{"formula": "orthorhombic scandium indium chromium oxide ScInCrO6", "sg": "Fmm2, orthorhombic", "xc": "TASK", "onset of strong absorption (10 per μm) [eV]": 2.917, "reflectance at 589 nm [%]": 18.23, "refractive index at 589 nm": 2.490, "extinction coefficient at 589 nm": 0.000, "refractive index at 193 nm": 1.993, "extinction coefficient at 193 nm": 1.067}
{"formula": "monoclinic potassium silver indium chloride KAgInCl6(1 0 0) slab", "sg": "C2, monoclinic", "case": "slab thickness = 13.8 Å", "xc": "DFT (PBEsol)", "density of states within about 0.2 eV of the Fermi level [states/eV per atom]": 0.566}
{"formula": "monoclinic Cu2GeTe3", "sg": "Cm, monoclinic", "case": "Nb incorporated on the Ge sublattice, site fraction 1/5", "xc": "DFT (PBEsol)", "density of states within about 0.4 eV of the Fermi level [states/eV per atom]": 0.305}
{"formula": "Sc4Pd2Ag", "sg": "R-3m", "case": "(0001) surface, 7.4 Å film", "xc": "MGGAC", "density of states within about 0.2 eV of the Fermi level [states/eV per atom]": 0.711}
{"formula": "tetragonal Ca-Y-Pt compound Ca3YPt4", "sg": "I4/mmm, tetragonal", "case": "neutral antisite Ca on the Y sublattice, periodic cell with 32 atoms", "xc": "HSEsol", "density of states within about 0.4 eV of the Fermi level [states/eV per atom]": 0.218}
{"formula": "rhombohedral Au-Ag-Cu-In compound Au2AgCuIn", "sg": "R3m, rhombohedral", "xc": "PET-MAD-S 1.6 (machine-learned potential)", "bulk modulus [GPa]": 100}
{"formula": "tetragonal Rb2MgCl2Br2(0 0 1) slab", "sg": "I4/mmm, tetragonal", "case": "slab thickness = 8.4 Å", "xc": "SCAN", "ionization potential [eV]": 6.37}
{"formula": "tetragonal Mg-La-Y-Co compound MgLa2YCo", "sg": "P4/mmm, tetragonal", "xc": "PBEsol+DMFT", "largest lasting moment of a d shell in the paramagnet [μB]": 0.070, "largest instantaneous moment of a d shell [μB]": 1.381}
{"formula": "orthorhombic cesium potassium cadmium fluoride CsK2CdF5", "sg": "Immm, orthorhombic", "case": "neutral vacancy on the F sublattice (next to 2 Cd), periodic cell with 36 atoms", "xc": "r2SCAN meta-GGA", "net spin moment of the cell [μB]": 1, "largest spin moment on one atom [μB]": 0.063}
{"formula": "β-CuCNS", "sg": "R3m", "case": "Al substituting for Cu, 1 in 8", "experiment": "undoped CuCNS (beta, hexagonal (rhombohedral), R3m): band gap 3.6 eV (powder, UV-visible absorption)", "xc": "DD-r²SCANH", "calculated widest gap near the Fermi level [eV]": 1.909, "calculated gap between filled and empty levels [eV]": 1.909}
{"formula": "rhombohedral Nb6C3N", "sg": "R3, rhombohedral", "case": "Ge incorporated on the C sublattice (site 1 of 3), site fraction 1/12", "xc": "r²SCAN+SOC", "substitution energy [eV]": 3.54}
{"formula": "tetragonal magnesium iridium silicide Mg2Ir2Si(1 0 0) slab", "sg": "P4/mbm, tetragonal", "case": "slab thickness = 12.2 Å", "xc": "r2SCAN meta-GGA", "mean distance to the nearest neighbour [Å]": 2.455, "distance between the film's outermost nuclei [Å]": 11.31, "shortest distance between two atoms [Å]": 2.216}
{"formula": "orthorhombic Mo-Ru-Al compound MoRuAl4(0 1 0) slab", "sg": "Cmmm, orthorhombic", "case": "slab thickness = 12.7 Å", "xc": "LDA (VWN)", "density of states within about 0.2 eV of the Fermi level [states/eV per atom]": 0.617}
{"formula": "orthorhombic Ca-Rh-Cu compound Ca3RhCu(0 0 1) slab", "sg": "Pmmn, orthorhombic", "case": "slab thickness = 12.9 Å", "xc": "HISS", "density of states within about 0.2 eV of the Fermi level [states/eV per atom]": 0.347}
{"formula": "rhombohedral HgAsP", "sg": "R3m, rhombohedral", "case": "Se incorporated on the P sublattice, site fraction 1/16", "xc": "r2SCAN meta-GGA", "remark": "doubtful: it relaxed to a cell whose proportions differ from the given one's by over 8%", "substitution energy [eV]": 0.77}
{"formula": "tetragonal chromium rhodium antimonide CrRh2Sb", "sg": "I4/mmm, tetragonal", "case": "Cu incorporated on the Cr sublattice, site fraction 1/8", "xc": "r2SCAN meta-GGA", "lattice constant a [Å]": 4.098, "lattice constant c [Å]": 7.224, "mean distance from the doped site to its 12 nearest neighbours [Å]": 2.788, "change in volume per atom [%]": -0.539}